Calculated properties

Compound & Symmetry & Case & Theory & Volume [Å³ per atom] & lab value \\
\hline
tetragonal C1 O2 & #136 & - & HSE06+D3(BJ) & 14.8 & C1 O2 (Pa-3): volume 14.82 Å³/atom (150 K, diffraction) \\
orthorhombic Ag2 Mg1 Se4 Te1 & #74 & (010) in-plane biaxial strain of -0.5% & r2SCAN & 22.3 & - \\
hexagonal Na2 O4 Pb1 Sn1 & #187 & - & PBEsol & 15.9 & - \\
orthorhombic As1 Cd4 I1 Se2 & #39 & - & PBEsol & 30.2 & - \\
tetragonal Cu2 Ga1 In1 Pd4 & #139 & - & PBEsol & 14.3 & - \\
orthorhombic Hf1 O4 Pb1 & #65 & - & HSE06 & 13.1 & - \\
cubic Li1 Ni4 Sc1 & #216 & - & PBEsol & 12.4 & - \\
IrNi3Pt6Al2 & P3m1 & - & r²SCAN+rVV10 & 13.9 & - \\
BaGe2O5 & C2/m & - & PET-OMat-S (machine-learned potential) & 13.0 & - \\
tetragonal F14 N2 Pd1 & #87 & - & PET-OMAD-S+D3(BJ) (machine-learned potential) & 13.2 & - \\
cubic In1 N1 Zr3 & #221 & uniaxial [001] strain of -3% & r2SCAN & 18.4 & - \\
monoclinic Hf1 S2 Se4 Sn2 & #8 & - & r²SCAN+D3(BJ) & 25.1 & - \\
tetragonal O1 P1 Ru1 Y1 & #129 & (001) in-plane biaxial strain of +1% & PBEsol & 15.3 & - \\
triclinic C$_6$H$_2$B$_2$Cl$_2$Te$_4$ & #2 & at 2 GPa & HSE06+D3 & 18.7 & - \\
KGaSe2 & I-42d & - & r2SCAN & 28.8 & - \\
FeCuGa2 & P4/mmm & - & SevenNet-0 (machine-learned potential) & 13.0 & - \\